Formula, Symmetry, System, experimental value, Method, Fermi velocity averaged over the Fermi surface [10⁵ m/s], Polarization-averaged intraband plasma energy [eV], Intraband plasma frequency ωp (E ∥ ab) [eV], c-axis Drude plasma frequency [eV], Directionally averaged resistivity–mean free path product [10⁻¹⁶ Ω m²], Product of resistivity and electron mean free path in the ab plane [10⁻¹⁶ Ω m²]
Ag, Fm-3m, "+1.5% biaxial strain parallel to (001), zero out-of-plane strain", "unstrained Ag (Fm-3m): plasma energy 9.2 eV (optical constants), plasma energy 9.1 eV (Drude model parameter), plasma energy 9.01 eV (Drude fit by eye to infrared optical constants)", WC, 13.99, 9.089, 9.091, 9.086, 8.476, 8.460